Simulation summary

Task: estimate the optB88-vdW result for Ca<sub>4</sub>PdZn (space group P4/mmm, tetragonal).
Answer: formation energy -0.37 eV/atom

Task: estimate the vdW-DF-cx result for Sc8Se7S5 (space group C2) (remark: doubtful: it includes the strain energy of another functional's geometry).
Answer: formation energy -1.88 eV/atom

Q: What does LDA give for aluminum monoxycarbide (space group P-4m2, tetragonal) (remark: doubtful: it includes the strain energy of another functional's geometry)?
A: The formation energy is -1.42 eV/atom.

Q: What does MACE-MPA-0 (machine-learned potential) give for Ce<sub>2</sub>CuO<sub>4</sub> (space group Cmce, orthorhombic)?
A: The formation energy is -2.68 eV/atom.

Task: estimate the r2SCAN+SOC result for In5AsSb4 (space group R3m).
Answer: formation energy -0.26 eV/atom

Experiment gives BiSeI (Pnma) a formation enthalpy of -103 kJ/mol (at 298 K, by electromotive force measurements).
Task: estimate the r2SCAN+D4 result for BiSeI (space group P63mc).
Answer: formation energy -0.61 eV/atom

Task: estimate the mBEEF result for Rh2In2Sn (space group P-3m1).
Answer: formation energy -0.51 eV/atom

Q: What does LDA give for STe<sub>2</sub>Zr (space group P2<sub>1</sub>/m, monoclinic) (remark: doubtful: it includes the strain energy of another functional's geometry)?
A: The formation energy is -0.92 eV/atom.

Q: What does HSE06 give for Ca<sub>2</sub>MgSe<sub>3</sub>Te<sub>3</sub>Y<sub>3</sub> (space group Cm, monoclinic)?
A: The formation energy is -1.69 eV/atom.

Q: What does RPA@r2SCAN give for NaNbS3 (space group Amm2) (remark: doubtful: it includes the strain energy of another functional's geometry)?
A: The formation energy is -1.02 eV/atom.

Q: What does r²SCAN give for RbZnSb (space group F-43m)?
A: The formation energy is -0.10 eV/atom.

Task: estimate the HSE06 result for Cu<sub>2</sub>NiSr (space group R3m, rhombohedral) (remark: doubtful: it includes the strain energy of another functional's geometry).
Answer: formation energy -0.01 eV/atom

Task: estimate the AM05 result for As<sub>2</sub>Ga<sub>2</sub>InSb (space group Imm2, orthorhombic) (remark: doubtful: it includes the strain energy of another functional's geometry).
Answer: formation energy -0.19 eV/atom

Q: What does r2SCAN+D3(BJ) give for Bi3SbS4F4 (space group Pm)?
A: The formation energy is -1.41 eV/atom.

Task: estimate the PET-MAD-S 1.6 (machine-learned potential) result for ZnCdN12 (space group P1).
Answer: formation energy 0.38 eV/atom

Task: estimate the LDA result for HgNiSi<sub>2</sub>Y (space group I-4m2, tetragonal).
Answer: formation energy -0.48 eV/atom

Q: What does PET-OMat-S (machine-learned potential) give for W2Mo2Si5Ge3 (space group I4mm)?
A: The formation energy is -0.24 eV/atom.

Q: What does PBEsol give for Hf2Ir (space group P4/mmm)?
A: The formation energy is -0.60 eV/atom.

Q: What does RPA@PBEsol give for MnAlSi (space group I4mm) (remark: doubtful: it includes the strain energy of another functional's geometry)?
A: The formation energy is -0.36 eV/atom.

Q: What does N12 give for SnCd4Se4Te (space group R3m) (remark: doubtful: it includes the strain energy of another functional's geometry)?
A: The formation energy is -0.35 eV/atom.

Q: What does PBEsol give for C<sub>4</sub>MoNbW<sub>2</sub> (space group Cmm2, orthorhombic)?
A: The formation energy is -0.23 eV/atom.

Task: estimate the r²SCAN result for lithium metathiogermanate (space group Cc, monoclinic).
Answer: formation energy -1.05 eV/atom

Task: estimate the HSE06 result for C<sub>4</sub>MoTi<sub>3</sub> (space group R-3m, rhombohedral).
Answer: formation energy -0.79 eV/atom

Q: What does PBEsol give for AsPdS<sub>4</sub>V<sub>2</sub> (space group P-3m1, trigonal)?
A: The formation energy is -0.76 eV/atom.